First-principles data

At the B3LYP+SOC level, tetragonal Pb2SSe (I-42d) shows a volume of 40 Å³ per atom.
When TiTe2 (P-3m1) is measured, the band gap is 0 eV (metallic, no gap). According to LDA, orthorhombic titanium telluride (TiTe2) (Pbcn) has a calculated band gap of 0.0 eV.
At the HSE06+BSE level, MgHfF6 (C2/m) (on the lattice of MgTiF6) shows a binding energy of the lowest direct exciton of 3.438 eV, an energy of the lowest bright exciton of 7.325 eV and a refractive index at 589 nm with excitons of 1.513.
According to r2SCAN+rVV10, Ca4BaTe5 (I4/mmm) has a hole mass (harmonic mean over directions) of 0.361 m_e.
In the lab, BiCrO3 (C2/c) shows a saturation moment per atom of 0.01 μB (in a saturating field, approximate weak net moment of antiferromagnet, below 120 K). According to rVV10+U, rhombohedral bismuth chromium oxide (BiCrO3) (R-3c) (remark: not the ground state) has a net magnetic moment of 0.6 μB per atom.
According to r2SCAN, cubic Mn-Ni compound MnNi2 (Fd-3m) (remark: not the ground state; without LO-TO splitting) has a highest zone-center phonon frequency of 409 cm⁻¹.
According to TM, orthorhombic Ru-Rh-Pt-Al compound RuRhPtAl3 (Amm2) (remark: doubtful: it includes the strain energy of another functional's geometry) has a formation energy of -1.0 eV per atom.
At the AFQMC level, tetragonal potassium lithium copper oxide (KLi2CuO2) (I4/mmm) shows a cohesive energy of 3.645 eV/atom.
According to HSE06, Hf2ZrLiN (P4/mmm) has a formation energy of -0.6 eV per atom.
At the PBEsol level, trigonal K2PSbSn2 (P3m1) (remark: without LO-TO splitting) shows a highest zone-center phonon frequency of 269 cm⁻¹.
According to PBEsol, orthorhombic titanium tantalum silicide (TiTa3Si2) (Fmm2) has an elastic Debye temperature of 439.9 K.
At the r2SCAN level, trigonal Ga3Ge2O14SbSr3 (P321) (+3% isotropic strain within the (0001) plane) shows a calculated band gap of 3.7 eV.